Computed values

We ran DFT-LDA on RbBC (P63/mmc) and found that its density of states within about 0.2 eV of the Fermi energy is 0.107 states/eV per atom.
We ran MACE-MPA-0 (machine-learned potential) on In5AlSbAs5 (P1) and found that its mean atomic volume is 30 Å3/atom.
When Sr2SbAs5 (Cm) is calculated with hybrid DFT (HSE06) (remark: doubtful: it includes the strain energy of another functional's geometry), the heat of formation is -0.6 eV per atom.
When MgCu2SiTe4 (I-4) is calculated with DFT (PBEsol) (remark: without LO-TO splitting), the highest Γ-point phonon frequency is 329 cm-1.
When GaMnHf (I4mm) is calculated with PET-OMat-S (machine-learned potential), the single-crystal elastic constant C44 is 68.27 GPa, the ν_VRH is 0.329, the polycrystalline P-wave velocity is 4.795 km s⁻¹, the polycrystalline transverse sound velocity is 2.421 km s⁻¹ and the Debye temperature from elastic constants is 323.8 K.
When OsO4 (I-42m) (at a pressure of 4 GPa) is calculated with SCAN+rVV10, the mean atomic volume is 13 Å3/atom. In experiments on OsO4 (C2) at ambient pressure, the volume is 16.43 Å³/atom (diffraction).
We ran DFT (PBEsol) on In4NiCoCa2 (Amm2) (in the Ca2NiAuIn4 lattice) and found that its magnetic moment is 0.0 μ_B/atom.
We ran AM05 on AlMo2TaB8 (P6/mmm) and found that its mean atomic volume is 9 Å3/atom.
We ran DFT (r2SCAN) on pyrochlore-type Sc2Si2O7 (at a pressure of 4 GPa) and found that its lowest optical phonon frequency at Γ (imaginary shown as negative) is 42.97 cm-1.
When hR24-WB3 (R-3m) is calculated with DFT (PBEsol), the ρ(300 K) is 15 μΩ-cm.
We ran MACE-MPA-0 (machine-learned potential) on TiHfBS (P63mc) (remark: without LO-TO splitting) and found that its highest Γ-point phonon frequency is 434 cm-1.
We ran PBEsol+D3(BJ) on Au2BeBr4 (I-42m) and found that its hole eff. mass (directional harmonic avg.) is 0.668 m₀.
When In2Ga2AsSb3 (Pmm2) (+2% biaxial strain in the (100) plane) is calculated with SG4 (remark: without LO-TO splitting), the highest Γ-point phonon frequency is 216 cm-1.
We ran GFN1-xTB (tight binding) on SnSi6C (P3m1) and found that its mean atomic volume is 20 Å3/atom.
When Cd3Hg2 (C2/m) is calculated with DFT (r2SCAN) (remark: doubtful: it relaxed to a cell whose proportions differ from the given one's by over 8%), the density of states within about 0.2 eV of the Fermi energy is 0.304 states/eV per atom.
We ran DFT (PBEsol) on B3N2As (I-4m2) (at a pressure of 2.5 GPa) and found that its mean atomic volume is 8 Å3/atom.
When RbK2InCl4 (P2/m) is calculated with hybrid DFT (HSE06), the calculated Eg (direct) is 4.441 eV.
When InSc2Al (Pmmm) is calculated with MS-B86bl, the calculated VBM–CBM gap is 0.0 eV.
We ran PET-OMat-S (machine-learned potential) on NiMoTa2 (P4/mmm) and found that its mean atomic volume is 16 Å3/atom.
We ran hybrid DFT (HSE06) on Al3Ag2 (I4/mmm) (in the Ru2Al3 lattice) and found that its density of states within about 0.2 eV of the Fermi energy is 0.351 states/eV per atom.
When LaNaSeS (C2/m) is calculated with PBEsol+D3(BJ), the mean atomic volume is 25 Å3/atom.
When Ga2Cu2ScY (P-3m1) is calculated with DFT-LDA, the heat of formation is -0.6 eV per atom.
We ran SevenNet-0 (machine-learned potential) on SrSnCl6 (Fm-3m) (remark: without LO-TO splitting) and found that its highest Γ-point phonon frequency is 290 cm-1.
We ran hybrid DFT (HSE06) on In4AsPBi2 (I-4) (biaxial ε∥ = +1.5%, (001) plane) and found that its mean atomic volume is 33 Å3/atom.
When PtLaSi (I41md) (biaxial ε∥ = -0.5%, (001) plane) is calculated with DFT (r2SCAN), the εzz (z normal to the (001) plane) is 0.470 %.
We ran N12 on SnSiO4 (Cmmm) and found that its mean atomic volume is 10 Å3/atom.
When Ga3InAu2Ti2 (Fmmm) is calculated with r2SCAN+SOC, the density of states within about 0.4 eV of the Fermi energy is 0.470 states/eV per atom and the TiAuIn2–TiAuGa2 mixing energy (P4/mmm endmembers as reference) is 30.46 meV/atom.
We ran DFT (PBEsol) on baddeleyite-type LuOF and found that its average ε∞ is 3.367 and its directionally averaged long-wavelength refractive index is 1.835.
We ran TASK on Ga3B2As5 (I-4m2) and found that its calculated Eg (direct) is 0.810 eV.
We ran TM on W2B (I4/mcm) and found that its density of states within about 0.2 eV of the Fermi energy is 0.568 states/eV per atom.
We ran DFT (PBEsol) on SnCaN2 (P4/nmm) and found that its electron effective mass m* is 0.18 m₀.
We ran MS-B86bl on CaZn3Te4 (P-4m2) and found that its mean atomic volume is 33 Å3/atom.